Simulation summary

[r2SCAN+U] Mn4O5(OH)3 [P1]: formation energy = -1.7 eV/atom
[HSE06] H2TeO4 [P21/c]: calculated band gap = 3.8 eV
[PBEsol+DMFT at 600 K with a fixed double counting, paramagnetic] Co4N [Pm-3m], double counting: fixed, kelvin: 600: paramagnet's gap by DMFT = 0.0 eV, paramagnet's largest lasting local moment along one axis by DMFT = 1.6 μB, largest instantaneous local moment along one axis by DMFT = 1.90 μB
[HSEsol] Zr3Te2S2Cl4 [P2]: formation energy = -1.6 eV/atom
[r2SCAN+U] Sr2CrTcO6 [Cmc2_1]: magnetic moment = 0.1 μB/atom
[PBEsol] Ba3MnSbF5 [P4/nmm]: magnetic moment = 0.0 μB/atom
[r2SCAN+U+rVV10] SrCaMnAlO5 [Cm]: largest atomic moment = 3.24 μB
[PBE, unrelaxed] manganese(II) iodide [Pnnm]: mean altermagnetic splitting in PBE = 0.057 eV, largest altermagnetic splitting in PBE = 0.28 eV, largest site moment in PBE = 4.40 μB
[r2SCAN] RbYS2 [R-3m]: density = 3.61 g/cm³, energy above competing phases = -200 meV/atom, cohesive energy = 4.85 eV/atom
[r2SCAN+rVV10] Cs2Pt3S4 [P6_3/mmc]: formation energy = -0.9 eV/atom
[r2SCAN] rubidium tetrafluorobromate [I4/mcm]: density = 3.41 g/cm³, energy above competing phases = -65 meV/atom, cohesive energy = 2.67 eV/atom
[r2SCAN] Zr3O4S2 [P-3m1]: volume = 15 Å³/atom
[r2SCAN+rVV10] Na2W4O13 [Cm]: volume = 14 Å³/atom
[r2SCAN] Li2PbF6 [Fddd]: formation energy = -2.6 eV/atom
[HSE06+D3] ScSiTe3 [R-3]: magnetic moment = 0.0 μB/atom
[r2SCAN] KNaSO4 [Cc]: volume = 16 Å³/atom [measured: KNaSO4 (P3m1): volume 13.96 Å³/atom (diffraction)]
[r2SCAN] NaCo4O8 [I4/m]: density = 5.25 g/cm³, energy above competing phases = -33 meV/atom, cohesive energy = 4.62 eV/atom, states at Fermi level = 0.20 per eV per atom
[PBE] Ti2CS MAX phase: density = 4.64 g/cm³, energy above competing phases = -112 meV/atom, cohesive energy = 6.64 eV/atom, states at Fermi level = 0.24 per eV per atom [measured: density 4.6 g/cm³ (211 MAX phase)]
[r2SCAN+rVV10] CsAu3Tl2Sb2 [R-3m], NSP calculation: density = 9.69 g/cm³, cohesive energy = 3.02 eV/atom
[r2SCAN+rVV10] Ba2Ag2C3S3 [R-3m]: density = 4.97 g/cm³, cohesive energy = 5.29 eV/atom
[r2SCAN+U] NaPtCrO4 [P2_1/m]: density = 6.33 g/cm³, energy above competing phases = 16 meV/atom
[r2SCAN] Gd2Ni2Pb [Cmmm]: largest atomic moment = 7.10 μB, magnetisation = 0.00 T, size of the spin polarisation at Fermi level = 0.0 %
[HSE06] RbKO [Pnma]: calculated band gap = 3.0 eV
[PBE] EuPtSi [P2_13]: density = 9.33 g/cm³, energy above competing phases = -105 meV/atom, cohesive energy = 5.06 eV/atom, states at Fermi level = 0.70 per eV per atom
[r2SCAN] LiZr2Sb3 [P-4m2]: volume = 23 Å³/atom
[r2SCAN+rVV10] BiCdO2I [Amm2]: energy above competing phases = 10 meV/atom
[r2SCAN] EuBi(BO3)2 [R-3]: volume = 13 Å³/atom
[r2SCAN+U] Mn2CrO4 [Imma]: density = 4.89 g/cm³, energy above competing phases = 23 meV/atom
[HSE06] KScSn2S6 [C2/m]: calculated band gap = 2.4 eV
[r2SCAN+U] MnTcO3 [R32]: largest atomic moment = 4.09 μB, magnetisation = 0.00 T, lead of parallel spins over the best other order = -221 meV per magnetic atom
[r2SCAN] MnFe6ZnC [I-4m2]: volume = 12 Å³/atom
[PBE] Rb2Sn2O3 [R-3m]: calculated band gap = 1.2 eV